Relaxed structures from a DFT study of Cd on Ta's site in Ta3N5 (Cmcm)

They can include metastable forms and reference structures, such as a clean host or a free molecule. Learned potentials proposed many of the starting structures, and made any amorphous part.

A periodic cell (CdN50Ta29, charge -3), relaxed in r2SCAN with forces of up to 0.15 eV/Å left:
80
Lattice="0 -10.2616 0 0 0 10.2984 -9.6807 -5.1308 0" pbc="T T T"
Ta -7.769 -11.647 0.643
Ta -3.863 -11.622 0.609
N 0 -6.973 0.564
Ta -9.678 -6.529 0.576
Ta -5.81 -6.491 0.614
Ta -1.906 -6.519 0.645
N -5.775 -12.244 0.717
N -7.74 -7.117 0.745
N -3.908 -7.117 0.706
N -1.938 -1.977 0.75
N -9.67 -14.979 1.083
N -7.741 -9.774 1.228
N -3.862 -9.771 1.229
N -5.824 -4.638 1.228
N -1.951 -4.642 1.225
Ta -5.801 -13.328 2.572
N -7.608 -12.489 2.573
Cd -0.011 -8.326 2.574
Ta -7.765 -8.243 2.572
Ta -3.896 -8.202 2.573
N -5.824 -7.519 2.572
N -2.091 -7.357 2.572
Ta -1.939 -3.113 2.571
N -3.861 -2.398 2.571
N -0.003 -2.449 2.573
N -7.734 -9.773 3.921
N -3.861 -9.771 3.917
N -5.823 -4.638 3.917
N -1.952 -4.641 3.922
N -9.674 -14.98 4.063
N -5.775 -12.244 4.425
N -7.742 -7.115 4.395
N -3.911 -7.119 4.435
N -1.94 -1.979 4.393
Ta -7.772 -11.648 4.504
Ta -3.865 -11.621 4.539
Ta -5.814 -6.489 4.533
Ta -1.911 -6.515 4.502
N -0.004 -6.969 4.577
Ta 0.001 -1.401 4.575
Ta -7.73 -8.919 5.764
Ta -3.872 -8.883 5.759
Ta 0 -8.936 5.777
Ta -5.809 -3.753 5.756
Ta -1.949 -3.787 5.767
N -7.734 -13.434 5.916
N -9.677 -8.349 5.915
N -5.808 -8.297 5.923
N -1.937 -8.307 5.918
N -3.865 -3.163 5.918
N -7.669 -10.741 6.388
N -3.866 -10.744 6.377
N -5.808 -5.612 6.376
N -2.013 -5.611 6.387
N -0.001 -0.519 6.437
N -5.79 -12.969 7.721
N -9.672 -12.89 7.721
Ta -7.723 -12.275 7.722
Ta -3.852 -12.286 7.724
N -7.729 -7.841 7.723
N -3.874 -7.84 7.722
Ta -9.665 -7.199 7.723
Ta -5.797 -7.156 7.724
Ta -1.921 -7.144 7.723
N -1.938 -2.712 7.721
N 0 -0.521 9.01
N -7.661 -10.743 9.056
N -3.863 -10.744 9.065
N -5.804 -5.613 9.066
N -2.005 -5.611 9.054
N -7.734 -13.436 9.527
N -9.678 -8.351 9.529
N -5.809 -8.299 9.524
N -1.937 -8.305 9.526
N -3.865 -3.165 9.528
Ta -7.733 -8.916 9.679
Ta -3.874 -8.883 9.682
Ta 0 -8.935 9.663
Ta -5.811 -3.754 9.685
Ta -1.95 -3.788 9.677

A periodic cell (CdN50Ta29, charge -1), relaxed in r2SCAN with forces of up to 0.56 eV/Å left:
80
Lattice="0 -10.2616 0 0 0 10.2984 -9.6807 -5.1308 0" pbc="T T T"
N -0.002 -7.135 0.537
Ta -7.72 -11.656 0.647
Ta -3.845 -11.628 0.628
Ta -9.674 -6.51 0.576
Ta -5.824 -6.495 0.623
Ta -1.951 -6.525 0.646
N -5.776 -12.237 0.703
N -3.904 -7.119 0.694
N -7.731 -7.147 0.753
N -1.94 -2.01 0.753
N -7.748 -9.802 1.217
N -3.87 -9.769 1.228
N -1.931 -4.668 1.214
N -5.816 -4.636 1.225
N -0.001 -0.065 1.903
N -7.598 -12.491 2.572
Ta -7.774 -8.265 2.574
Ta -3.9 -8.205 2.574
Cd -0.009 -8.168 2.575
N -9.679 -7.81 2.584
N -5.801 -7.51 2.573
N -2.096 -7.343 2.572
Ta -5.79 -3.072 2.572
Ta -1.91 -3.131 2.573
N -3.876 -2.385 2.57
N -0.007 -0.038 3.258
N -7.731 -9.799 3.929
N -3.864 -9.768 3.918
N -1.945 -4.665 3.932
N -5.815 -4.635 3.921
N -5.776 -12.239 4.439
N -7.731 -7.143 4.39
N -3.906 -7.121 4.449
N -1.945 -2.01 4.39
Ta -7.722 -11.65 4.502
Ta -3.848 -11.625 4.524
Ta -5.827 -6.492 4.524
Ta -1.954 -6.517 4.502
N -0.004 -7.124 4.608
Ta -9.677 -6.515 4.576
Ta -7.752 -8.892 5.756
Ta -3.908 -8.886 5.751
Ta -5.777 -3.756 5.753
Ta -1.938 -3.759 5.756
N -9.679 -8.283 5.928
N -5.83 -8.296 5.939
N -3.851 -3.162 5.932
N -7.707 -13.445 5.953
Ta -0.003 -8.694 5.957
N -1.97 -8.314 5.958
N -0.001 -0.393 6.295
N -7.677 -10.732 6.375
N -3.858 -10.736 6.369
N -5.812 -5.605 6.371
N -2.02 -5.6 6.376
N -9.68 -12.862 7.719
N -5.749 -12.914 7.723
Ta -7.584 -12.2 7.725
Ta -3.808 -12.243 7.725
N -7.779 -7.777 7.721
N -3.925 -7.795 7.724
Ta -9.667 -7.059 7.725
Ta -5.847 -7.119 7.722
Ta -2.082 -7.072 7.723
N -1.897 -2.648 7.72
N -7.66 -10.732 9.066
N -3.847 -10.736 9.075
N -5.811 -5.605 9.073
N -2.025 -5.6 9.064
N -9.675 -5.521 9.143
N -7.708 -13.446 9.492
Ta -0.005 -8.697 9.476
N -5.833 -8.298 9.507
N -1.97 -8.315 9.489
N -3.849 -3.164 9.516
N 0.001 -3.153 9.512
Ta -7.755 -8.893 9.694
Ta -3.913 -8.887 9.692
Ta -5.778 -3.758 9.69
Ta -1.937 -3.762 9.693

A periodic cell (CdN50Ta29, charge +1, atomic moments summing to 1.4 μB), relaxed in r2SCAN with forces of up to 1.44 eV/Å left:
80
Lattice="0 -10.2616 0 0 0 10.2984 -9.6807 -5.1308 0" pbc="T T T"
N -0.003 -7.157 0.521
Ta -9.674 -6.67 0.542
Ta -7.706 -11.66 0.642
Ta -3.855 -11.622 0.628
Ta -5.814 -6.492 0.624
Ta -1.965 -6.528 0.645
N -5.773 -12.235 0.699
N -3.906 -7.119 0.692
N -7.736 -7.128 0.775
N -1.937 -1.998 0.77
N -7.751 -9.801 1.211
N -3.872 -9.768 1.228
N -1.928 -4.668 1.208
N -5.814 -4.634 1.224
N -0.011 -10.26 1.94
N -7.588 -12.481 2.572
Ta -7.748 -8.285 2.573
Ta -3.902 -8.214 2.574
Cd -0.006 -8.08 2.571
N -5.805 -7.521 2.573
N -2.105 -7.333 2.572
Ta -1.938 -3.154 2.571
Ta -5.789 -3.08 2.573
N 0 -2.635 2.577
N -3.872 -2.399 2.571
N -9.68 -15.37 3.214
N -7.741 -9.8 3.936
N -3.862 -9.768 3.919
N -1.931 -4.667 3.938
N -5.816 -4.635 3.923
N -5.775 -12.238 4.443
N -7.734 -7.131 4.372
N -1.94 -1.998 4.374
Ta -7.71 -11.658 4.508
Ta -3.857 -11.623 4.522
N -3.906 -7.121 4.453
Ta -5.816 -6.49 4.524
Ta -1.965 -6.524 4.502
N -0.004 -7.157 4.625
Ta -9.676 -6.675 4.596
Ta -7.727 -8.913 5.765
Ta -3.913 -8.89 5.754
Ta -5.773 -3.761 5.755
Ta -1.962 -3.779 5.767
N -9.678 -8.258 5.904
N -5.839 -8.294 5.936
N -3.842 -3.164 5.929
N -7.701 -13.447 5.967
Ta -0.005 -8.666 5.993
N -1.976 -8.32 5.971
N -9.676 -5.526 6.22
N -7.67 -10.734 6.378
N -3.857 -10.739 6.365
N -5.812 -5.607 6.369
N -2.032 -5.603 6.379
N -5.728 -12.91 7.723
Ta -7.555 -12.21 7.726
Ta -3.796 -12.232 7.724
N -7.804 -7.764 7.721
N -3.946 -7.797 7.724
N -0.001 -7.687 7.722
Ta -5.861 -7.11 7.723
Ta -2.111 -7.077 7.724
Ta -9.667 -7.001 7.722
N -1.87 -2.635 7.721
N -7.654 -10.732 9.064
N -3.845 -10.739 9.078
N -5.813 -5.606 9.076
N -2.032 -5.602 9.064
N -9.675 -5.52 9.219
Ta -0.008 -8.663 9.449
N -7.702 -13.446 9.481
N -9.678 -8.261 9.539
N -5.842 -8.293 9.513
N -1.978 -8.319 9.478
N -3.842 -3.165 9.518
Ta -7.731 -8.912 9.683
Ta -3.917 -8.89 9.689
Ta -5.773 -3.762 9.688
Ta -1.962 -3.779 9.679

A periodic cell (CdN50Ta29, charge +3), relaxed in r2SCAN with forces of up to 0.43 eV/Å left:
80
Lattice="0 -10.2616 0 0 0 10.2984 -9.6807 -5.1308 0" pbc="T T T"
Ta -2.009 -6.409 0.536
Ta -3.864 -11.604 0.592
Ta -5.838 -6.481 0.575
Ta -0.025 -1.418 0.591
N -5.792 -12.211 0.707
Ta -7.699 -11.67 0.709
N -1.968 -1.995 0.707
N -7.749 -7.083 0.775
N -3.839 -7.045 0.953
N -0.062 -9.832 1.095
N -7.763 -9.786 1.218
N -3.897 -9.765 1.199
N -5.923 -4.629 1.232
N -2.079 -4.596 1.212
N -0.132 -6.837 1.381
N -7.548 -12.59 2.572
Ta -7.867 -8.312 2.572
Ta -4.156 -8.29 2.57
N -5.921 -7.699 2.572
N -0.702 -6.911 2.56
Cd -8.21 -4.49 2.601
Ta -5.712 -3.055 2.57
Ta -1.984 -3.102 2.573
N -0.063 -2.446 2.572
N -3.85 -2.29 2.571
N -0.149 -6.824 3.744
N -7.755 -9.784 3.931
N -5.962 -4.629 3.906
N -2.064 -4.596 3.939
N -3.876 -9.76 3.954
N -0.11 -9.834 4.059
N -3.842 -7.037 4.19
N -5.796 -12.209 4.436
Ta -7.706 -11.669 4.43
N -7.753 -7.081 4.367
N -1.97 -1.997 4.44
Ta -3.868 -11.604 4.553
Ta -5.84 -6.479 4.569
Ta -2.02 -6.406 4.62
Ta -0.032 -1.417 4.563
N -7.872 -13.368 5.771
Ta -0.051 -9.046 5.822
Ta -7.74 -8.918 5.77
Ta -3.854 -8.902 5.781
N -1.909 -8.22 5.844
Ta -5.893 -3.722 5.786
Ta -1.99 -3.689 5.778
N -5.78 -8.264 5.877
N -0.007 -3.212 5.917
N -3.947 -3.145 5.934
N -7.819 -10.757 6.35
N -3.867 -10.715 6.4
N -5.803 -5.6 6.364
N -1.971 -5.59 6.381
N -0.017 -0.567 6.443
N -5.932 -12.981 7.716
Ta -3.92 -12.292 7.721
Ta -7.842 -12.219 7.72
N -7.704 -7.858 7.724
N -3.842 -7.835 7.728
N -0.031 -7.849 7.725
Ta -9.66 -7.253 7.726
Ta -5.783 -7.156 7.723
Ta -1.914 -7.144 7.727
N -1.985 -2.705 7.722
N -3.855 -10.719 9.039
N -0.052 -0.564 9.008
N -7.804 -10.758 9.093
N -5.822 -5.603 9.073
N -1.952 -5.591 9.073
N -0.006 -3.212 9.532
N -3.947 -3.145 9.507
Ta -0.053 -9.042 9.633
N -5.779 -8.267 9.567
N -1.911 -8.225 9.612
N -7.866 -13.37 9.667
Ta -7.739 -8.917 9.676
Ta -3.854 -8.907 9.665
Ta -5.896 -3.726 9.657
Ta -1.993 -3.687 9.672

A periodic cell (CdN50Ta29, charge -2, atomic moments summing to 0.8 μB), relaxed in r2SCAN with forces of up to 0.14 eV/Å left:
80
Lattice="0 -10.2616 0 0 0 10.2984 -9.6807 -5.1308 0" pbc="T T T"
Ta -7.759 -11.649 0.633
Ta -3.861 -11.623 0.609
N 0 -7.006 0.592
Ta -9.677 -6.536 0.569
Ta -5.81 -6.491 0.612
Ta -1.915 -6.521 0.638
N -5.778 -12.244 0.718
N -7.74 -7.119 0.742
N -3.904 -7.123 0.704
N -1.936 -1.978 0.747
N -9.656 -14.971 1.084
N -7.739 -9.778 1.22
N -3.862 -9.774 1.224
N -5.822 -4.641 1.222
N -1.933 -4.645 1.218
N -7.61 -12.507 2.567
Cd -0.006 -8.359 2.582
Ta -7.76 -8.242 2.563
Ta -3.898 -8.212 2.568
N -5.822 -7.524 2.568
N -2.09 -7.367 2.562
Ta -5.8 -3.077 2.568
Ta -1.938 -3.113 2.565
N -3.858 -2.405 2.566
N -0.001 -2.448 2.571
N -7.719 -9.776 3.912
N -3.858 -9.774 3.915
N -5.819 -4.642 3.916
N -1.96 -4.645 3.914
N -9.677 -14.983 4.062
N -5.773 -12.244 4.42
N -7.74 -7.12 4.391
N -3.907 -7.121 4.431
N -1.937 -1.985 4.39
Ta -7.746 -11.646 4.489
Ta -3.859 -11.622 4.53
N -0.003 -7.008 4.521
Ta -5.817 -6.491 4.529
Ta -1.934 -6.518 4.488
Ta -9.679 -6.545 4.577
Ta -9.678 -14.056 5.784
Ta -7.723 -8.921 5.754
Ta -3.869 -8.888 5.761
Ta -5.806 -3.758 5.757
Ta -1.949 -3.789 5.758
N -7.731 -13.435 5.908
N -9.672 -8.334 5.911
N -5.807 -8.303 5.919
N -1.936 -8.305 5.915
N -3.859 -3.174 5.917
N -3.861 -10.75 6.371
N -7.704 -10.749 6.374
N -9.671 -5.646 6.431
N -5.811 -5.616 6.371
N -1.96 -5.618 6.376
N -5.788 -12.965 7.715
N -9.67 -12.913 7.716
Ta -7.722 -12.28 7.714
Ta -3.851 -12.289 7.721
N -7.731 -7.845 7.718
N -3.872 -7.838 7.718
Ta -9.663 -7.196 7.721
Ta -5.8 -7.158 7.72
Ta -1.922 -7.151 7.717
N -1.93 -2.719 7.718
N -7.689 -10.745 9.049
N -1.999 -5.612 9.047
N 0 -0.509 9.018
N -3.858 -10.749 9.062
N -5.806 -5.616 9.063
N -7.731 -13.431 9.519
N -9.676 -8.33 9.533
N -5.808 -8.303 9.52
N -1.937 -8.301 9.521
N -3.865 -3.171 9.525
Ta -9.678 -14.045 9.655
Ta -7.728 -8.917 9.674
Ta -3.871 -8.886 9.676
Ta -5.81 -3.759 9.68
Ta -1.952 -3.788 9.669

A periodic cell (CdN50Ta29, atomic moments summing to 0.7 μB), relaxed in r2SCAN with forces of up to 1.15 eV/Å left:
80
Lattice="0 -10.2616 0 0 0 10.2984 -9.6807 -5.1308 0" pbc="T T T"
N 0 -7.132 0.512
Ta -9.666 -6.648 0.544
Ta -3.851 -11.626 0.628
Ta -5.808 -6.496 0.623
Ta -1.951 -6.526 0.648
N -5.77 -12.239 0.701
Ta -7.714 -11.663 0.65
N -3.903 -7.123 0.692
N -7.73 -7.13 0.767
N -1.938 -2.002 0.762
N -7.739 -9.804 1.21
N -3.87 -9.769 1.23
N -1.936 -4.67 1.211
N -5.808 -4.637 1.225
N -0.023 -10.249 1.881
N -9.676 -7.824 2.543
N -7.593 -12.491 2.571
Ta -7.763 -8.281 2.578
Ta -3.899 -8.209 2.575
Cd -0.008 -8.139 2.565
N -5.801 -7.514 2.577
N -2.098 -7.341 2.569
Ta -5.786 -3.075 2.572
Ta -1.915 -3.146 2.576
N -3.87 -2.39 2.574
N -0.019 -0.129 3.177
N -7.736 -9.799 3.935
N -3.863 -9.768 3.92
N -1.93 -4.667 3.937
N -5.81 -4.634 3.921
N -5.775 -12.237 4.439
N -7.743 -7.119 4.379
N -1.929 -1.99 4.383
Ta -7.72 -11.659 4.508
Ta -3.849 -11.624 4.522
N -3.902 -7.118 4.451
Ta -5.817 -6.49 4.523
Ta -1.952 -6.525 4.504
N -0.001 -7.149 4.603
Ta -9.671 -6.547 4.597
Ta -7.748 -8.907 5.76
Ta -3.912 -8.887 5.754
Ta -5.769 -3.759 5.754
Ta -1.937 -3.769 5.759
N -9.676 -8.271 5.919
N -5.838 -8.293 5.932
N -3.84 -3.161 5.926
N -7.703 -13.446 5.952
Ta -0.002 -8.697 5.972
N -1.968 -8.32 5.958
N -9.679 -5.525 6.324
N -7.685 -10.736 6.379
N -3.856 -10.737 6.368
N -5.809 -5.605 6.371
N -2.015 -5.603 6.377
N -9.679 -12.854 7.722
N -5.739 -12.918 7.719
Ta -7.572 -12.213 7.726
Ta -3.802 -12.242 7.723
N -7.785 -7.78 7.727
N -3.932 -7.8 7.722
Ta -5.851 -7.117 7.72
Ta -2.091 -7.08 7.722
Ta -9.665 -7.047 7.716
N -1.885 -2.652 7.728
N -7.638 -10.738 9.062
N -3.847 -10.742 9.076
N -5.808 -5.608 9.075
N -2.043 -5.608 9.061
N -9.672 -5.535 9.209
N -7.704 -13.449 9.489
Ta -0.004 -8.688 9.466
N -9.677 -8.298 9.534
N -5.832 -8.295 9.513
N -1.97 -8.321 9.485
N -3.847 -3.165 9.517
Ta -7.731 -8.915 9.683
Ta -3.911 -8.893 9.691
Ta -5.774 -3.762 9.69
Ta -1.955 -3.781 9.682

A periodic cell (CdN50Ta29, charge +2, atomic moments summing to 0.7 μB), relaxed in r2SCAN with forces of up to 0.75 eV/Å left:
80
Lattice="0 -10.2616 0 0 0 10.2984 -9.6807 -5.1308 0" pbc="T T T"
N -0.003 -7.156 0.498
Ta -9.674 -6.794 0.502
Ta -7.699 -11.661 0.638
Ta -3.861 -11.615 0.63
Ta -5.807 -6.486 0.624
Ta -1.971 -6.526 0.639
N -5.772 -12.238 0.697
N -3.906 -7.121 0.69
N -7.736 -7.092 0.796
N -1.939 -1.965 0.79
N -7.737 -9.793 1.2
N -3.874 -9.766 1.23
N -1.943 -4.661 1.2
N -5.81 -4.633 1.226
N -9.67 -15.337 1.97
N -7.579 -12.472 2.572
Ta -7.735 -8.287 2.572
Ta -3.908 -8.217 2.574
Cd -0.009 -7.975 2.573
N -5.801 -7.527 2.573
N -2.112 -7.322 2.573
Ta -1.957 -3.157 2.57
Ta -5.784 -3.086 2.573
N -0.001 -2.625 2.574
N -3.876 -2.405 2.572
N -9.663 -15.335 3.166
N -7.73 -9.794 3.946
N -3.865 -9.766 3.918
N -1.94 -4.661 3.949
N -5.811 -4.633 3.923
N -5.773 -12.239 4.447
N -7.736 -7.094 4.35
N -1.942 -1.966 4.355
Ta -7.702 -11.66 4.514
Ta -3.862 -11.614 4.52
N -3.907 -7.122 4.455
Ta -5.81 -6.485 4.524
Ta -1.973 -6.525 4.509
N -0.004 -7.158 4.65
Ta -9.677 -6.791 4.635
Ta -7.705 -8.934 5.78
Ta -3.914 -8.888 5.753
Ta -5.772 -3.759 5.755
Ta -1.986 -3.796 5.782
N -9.677 -8.285 5.902
N -5.841 -8.288 5.931
N -3.842 -3.159 5.926
N -7.7 -13.445 5.961
Ta -0.006 -8.672 6.004
N -1.978 -8.319 5.965
N -9.678 -5.542 6.194
N -7.66 -10.739 6.391
N -3.868 -10.738 6.364
N -5.806 -5.605 6.367
N -2.046 -5.606 6.39
N -5.723 -12.914 7.724
Ta -7.553 -12.234 7.726
Ta -3.792 -12.219 7.725
N -7.815 -7.755 7.723
N -3.951 -7.8 7.724
N -0.002 -7.704 7.724
Ta -5.867 -7.096 7.723
Ta -2.113 -7.098 7.723
Ta -9.668 -6.955 7.723
N -1.861 -2.627 7.723
N -7.645 -10.739 9.053
N -3.856 -10.738 9.081
N -5.805 -5.606 9.077
N -2.041 -5.607 9.054
N -9.677 -5.539 9.246
Ta -0.007 -8.669 9.442
N -7.7 -13.445 9.487
N -9.678 -8.291 9.54
N -5.843 -8.287 9.518
N -1.979 -8.318 9.485
N -3.843 -3.161 9.521
Ta -7.706 -8.935 9.664
Ta -3.916 -8.888 9.69
Ta -5.773 -3.762 9.69
Ta -1.987 -3.798 9.661

A periodic cell (CdN50Ta29, charge -3), relaxed in r2SCAN with forces of up to 0.14 eV/Å left:
80
Lattice="0 -10.2616 0 0 0 10.2984 -9.6807 -5.1308 0" pbc="T T T"
Ta -7.741 -11.643 0.621
Ta -3.861 -11.633 0.628
Ta -9.675 -6.484 0.588
Ta -5.809 -6.503 0.63
Ta -1.927 -6.511 0.623
N 0 -7.081 0.734
N -5.799 -12.231 0.76
N -7.75 -7.091 0.761
N -3.88 -7.099 0.758
N -1.93 -1.96 0.762
N -9.68 -14.894 1.15
N -7.749 -9.796 1.238
N -3.901 -9.781 1.232
N -1.94 -4.664 1.238
N -5.787 -4.65 1.231
N -0.002 -2.497 2.547
N -7.725 -12.707 2.56
Ta -7.765 -8.263 2.58
Ta -0.013 -8.255 2.599
Ta -3.898 -8.24 2.571
N -5.821 -7.555 2.555
N -1.958 -7.582 2.562
Ta -5.807 -3.107 2.578
Ta -1.939 -3.13 2.581
N -3.862 -2.417 2.557
N -9.679 -14.97 3.719
N -7.671 -9.78 3.924
N -3.876 -9.77 3.925
N -2.005 -4.65 3.923
N -5.797 -4.639 3.925
N -3.904 -7.081 4.349
N 0 -6.935 4.252
N -5.777 -12.218 4.352
N -7.75 -7.097 4.364
N -1.931 -1.971 4.371
Ta -7.755 -11.662 4.547
Ta -3.852 -11.622 4.541
Ta -5.825 -6.489 4.544
Ta -1.927 -6.533 4.549
Ta -9.677 -6.431 4.475
Ta -7.745 -8.909 5.746
Ta -1.93 -3.777 5.742
Ta -3.873 -8.862 5.76
Ta -5.804 -3.729 5.766
N -7.64 -13.307 5.92
Cd -0.001 -8.965 5.92
N -9.677 -8.495 5.936
N -5.805 -8.254 5.909
N -2.04 -8.175 5.925
N -3.867 -3.123 5.911
N -9.666 -5.888 6.342
N -7.68 -10.728 6.388
N -3.845 -10.729 6.379
N -5.836 -5.598 6.379
N -1.993 -5.596 6.387
Ta -7.726 -12.267 7.712
Ta -3.848 -12.277 7.724
N -7.729 -7.883 7.745
Ta -9.673 -7.215 7.682
Ta -5.814 -7.148 7.728
Ta -1.931 -7.136 7.716
N -1.944 -2.744 7.745
N -5.764 -12.966 7.762
N -3.913 -7.837 7.77
N -9.678 -12.744 7.895
N -9.677 -5.63 9.034
N -7.672 -10.74 9.086
N -3.865 -10.74 9.073
N -5.805 -5.61 9.073
N -2.002 -5.609 9.088
N -7.721 -13.437 9.544
N -1.956 -8.311 9.543
Ta -0.005 -8.891 9.631
N -5.818 -8.278 9.568
N 0 -3.205 9.591
N -3.863 -3.145 9.568
Ta -7.751 -8.896 9.686
Ta -3.888 -8.888 9.673
Ta -5.803 -3.759 9.678
Ta -1.941 -3.765 9.685

A periodic cell (CdN50Ta29, charge -1), relaxed in r2SCAN with forces of up to 0.19 eV/Å left:
80
Lattice="0 -10.2616 0 0 0 10.2984 -9.6807 -5.1308 0" pbc="T T T"
Ta -7.7 -11.639 0.607
Ta -3.844 -11.62 0.641
Ta -9.673 -6.526 0.607
Ta -5.825 -6.489 0.636
Ta -1.968 -6.506 0.611
N 0 -7.2 0.711
N -5.79 -12.212 0.758
N -7.743 -7.112 0.78
N -3.888 -7.082 0.759
N -1.934 -1.986 0.776
N -7.767 -9.802 1.232
N -3.885 -9.765 1.238
N -1.92 -4.669 1.232
N -5.802 -4.634 1.236
N -0.001 -10.011 1.759
N -7.719 -12.64 2.57
Ta -7.76 -8.276 2.579
Ta -3.904 -8.222 2.579
Ta -0.012 -8.111 2.592
N -5.812 -7.552 2.565
N -1.962 -7.511 2.571
Ta -5.797 -3.089 2.584
Ta -1.936 -3.141 2.578
N -0.001 -2.589 2.572
N -3.868 -2.412 2.567
N -9.672 -15.148 3.228
N -7.69 -9.784 3.942
N -3.87 -9.756 3.928
N -1.984 -4.652 3.94
N -5.8 -4.625 3.927
N 0 -7.036 4.329
N -5.775 -12.204 4.369
N -7.743 -7.098 4.36
N -3.905 -7.069 4.366
N -1.932 -1.968 4.365
Ta -3.844 -11.609 4.539
Ta -9.672 -6.494 4.494
Ta -5.828 -6.475 4.542
Ta -7.723 -11.652 4.553
Ta -1.955 -6.517 4.555
Ta -1.934 -3.755 5.748
Ta -7.738 -8.893 5.752
Ta -3.891 -8.863 5.762
Cd -0.005 -8.88 5.83
Ta -5.785 -3.729 5.768
N -7.618 -13.31 5.94
N -9.676 -8.353 5.905
N -5.821 -8.248 5.924
N -2.063 -8.173 5.943
N -3.85 -3.116 5.923
N -9.663 -5.773 6.272
N -7.698 -10.711 6.4
N -3.841 -10.72 6.381
N -5.835 -5.589 6.38
N -1.976 -5.576 6.397
Ta -7.656 -12.254 7.696
Ta -3.827 -12.247 7.731
N -7.761 -7.83 7.744
Ta -9.67 -7.124 7.681
Ta -5.834 -7.12 7.732
Ta -2.01 -7.12 7.701
N -1.91 -2.69 7.744
N -5.748 -12.925 7.769
N -3.928 -7.8 7.779
N -9.68 -12.807 7.873
N -7.691 -10.733 9.083
N -3.859 -10.727 9.085
N -5.804 -5.597 9.083
N -1.986 -5.601 9.084
N -9.679 -5.542 9.186
N -7.702 -13.429 9.547
Ta -0.005 -8.714 9.506
N -1.975 -8.299 9.544
N -9.679 -8.264 9.573
N -5.835 -8.274 9.56
N -3.846 -3.142 9.561
Ta -7.755 -8.89 9.689
Ta -3.909 -8.881 9.684
Ta -5.78 -3.751 9.686
Ta -1.937 -3.755 9.686

A periodic cell (CdN50Ta29, charge +1), relaxed in r2SCAN with forces of up to 0.66 eV/Å left:
80
Lattice="0 -10.2616 0 0 0 10.2984 -9.6807 -5.1308 0" pbc="T T T"
Ta -9.679 -6.737 0.535
Ta -7.695 -11.646 0.583
Ta -3.865 -11.614 0.632
Ta -5.812 -6.486 0.625
Ta -1.986 -6.51 0.588
N -5.798 -12.219 0.742
N -0.006 -7.199 0.68
N -3.888 -7.094 0.744
N -7.737 -7.077 0.791
N -1.95 -1.95 0.785
N -7.754 -9.803 1.208
N -3.896 -9.766 1.226
N -1.946 -4.669 1.209
N -5.8 -4.635 1.222
N -9.677 -15.176 1.915
N -0.007 -2.604 2.546
N -7.724 -12.665 2.56
Ta -7.749 -8.285 2.565
Ta -3.924 -8.229 2.568
Ta -0.011 -7.994 2.581
N -5.812 -7.555 2.552
N -1.964 -7.521 2.562
Ta -1.963 -3.152 2.563
Ta -5.787 -3.099 2.567
N -3.879 -2.425 2.552
N -0.008 -10.031 3.176
N -7.647 -9.769 3.947
N -3.875 -9.757 3.913
N -5.8 -4.624 3.914
N -2.033 -4.639 3.943
N -7.742 -7.067 4.331
N -0.004 -6.965 4.298
N -1.948 -1.944 4.339
N -5.778 -12.207 4.353
N -3.912 -7.077 4.352
Ta -7.706 -11.642 4.545
Ta -3.864 -11.601 4.523
Ta -5.822 -6.47 4.527
Ta -1.98 -6.509 4.543
Ta -0.002 -1.626 4.649
Ta -7.7 -8.919 5.767
Ta -3.894 -8.867 5.751
Cd -0.006 -8.876 5.762
Ta -1.989 -3.784 5.761
Ta -5.79 -3.738 5.753
N -7.624 -13.306 5.909
N -5.826 -8.246 5.911
N -2.063 -8.172 5.914
N -0.002 -3.227 5.859
N -3.859 -3.119 5.914
N -9.679 -5.755 6.289
N -7.708 -10.721 6.399
N -3.856 -10.723 6.366
N -5.84 -5.592 6.368
N -1.993 -5.587 6.401
Ta -7.654 -12.281 7.677
Ta -3.832 -12.236 7.723
N -7.786 -7.823 7.736
Ta -5.845 -7.111 7.722
Ta -2.025 -7.144 7.679
Ta -9.677 -7.048 7.713
N -1.897 -2.684 7.737
N -5.751 -12.935 7.753
N -3.937 -7.813 7.758
N -0.006 -7.699 7.83
N -7.679 -10.744 9.063
N -3.874 -10.733 9.073
N -5.8 -5.603 9.07
N -2.007 -5.611 9.064
N -0.002 -0.423 9.222
N -7.712 -13.437 9.533
Ta -0.012 -8.705 9.457
N -1.979 -8.307 9.533
N -3.855 -3.146 9.55
N -5.838 -8.273 9.551
N -0.002 -3.169 9.6
Ta -7.72 -8.92 9.659
Ta -3.911 -8.889 9.672
Ta -5.788 -3.761 9.67
Ta -1.982 -3.785 9.655
